Computed values

Task: estimate the LDA result for GaIn2PSb2 (P3m1, trigonal).
Answer: theoretical HOMO-LUMO energy gap ΔEHL 0.000 eV

Q: What does HSE06 give for Al7Zn2(10-10) surface (P-31m, trigonal) (t_film = 8.5 Å)?
A: The theoretical band-gap energy is 0.00 eV.

Task: estimate the r2SCAN result for RuK2Br6 (C2/m, monoclinic).
Answer: theoretical maximum bandgap in the neighbourhood of the Fermi energy 0.483 eV and theoretical HOMO-LUMO energy gap ΔEHL 0.214 eV

Task: estimate the r2SCAN result for wurtzite magnesium telluride.
Answer: unit cell dimension a 4.576 Å and c-axis lattice parameter 7.456 Å
In the lab, it shows a = 4.54, c = 7.395 Å.

Q: What does revM06 give for Cd8Mg2S6TeSe3 (Pm, monoclinic)?
A: The theoretical band-gap energy is 3.07 eV.

Q: What does HISS give for Al2AuTi (P4/mmm, tetragonal)?
A: The incompressibility is 142 GPa.

Q: What does r²SCAN-L give for Ti3Ir2NiGa3 (P-62m)?
A: The density of states within about 0.2 eV of the Fermi energy is 0.276 states/eV per atom.

Q: What does r2SCAN give for the (11-20) surface of BaAu3Si (R3m) (10.1 Å film)?
A: The avg. NN distance rNN is 2.599 Å.